crystal; symmetry; system; method; remark; volume [Å³/atom]; experiment
rock-salt gallium(III) nitride; -; -; PBE; -; 10; GaN (P63mc): volume = 11.52 Å³/atom (diffraction)
FeLuSr₂O₅; Ima2, orthorhombic; -; PBE+U; -; 15; -
NbTaK₂O₆; P4/mmm, tetragonal; -; LDA; -; 12; -
MgZn2O3; Imm2; -; PBEsol+D3; -; 12; -
VMo₂HfO₈; P-4m2, tetragonal; -; PBEsol; doubtful; 11; -
PbSnSSe; P4/mmm; -; LDA; -; 25; -
A15 Nb3Pt; Pm-3n; at 6 GPa; PBEsol; -; 16; Nb3Pt (Pm-3n) at ambient pressure: volume = 17.13 Å³/atom (diffraction)
Hf2TiSiO8; I-4m2; -; SevenNet-l3i5 (machine-learned potential); -; 12; -
SnV2CGe2; I-4m2; -; PBEsol; -; 17; -
NbVO₄; P-42₁m, tetragonal; -; CHGNet 0.3.0 (machine-learned potential); -; 12; -
Al₄ZnMgO₈; F-43m, cubic; +1.2% biaxial strain parallel to (001); PET-OMAD-S (machine-learned potential); -; 10; -
manganese(II) selenide (MnSe); R-3m, rhombohedral; 6 GPa; BLYP; -; 19; MnSe (P63mc) at ambient pressure: volume = 24.70 Å³/atom (diffraction)
PIN (Pb₂InNbO₆); Amm2, orthorhombic; +1% biaxial strain parallel to (100); SevenNet-0 (machine-learned potential); -; 15; -
2H-copper(I) gallium oxide; -; -; LDA; -; 11; CuGaO2 (R-3m): volume = 11.32 Å³/atom (diffraction)
In₄PN₃; P-43m, cubic; -; LDA; -; 18; -
sperrylite (platinum diarsenide); -; -; PBEsol; -; 18; volume = 17.71 Å³/atom (diffraction)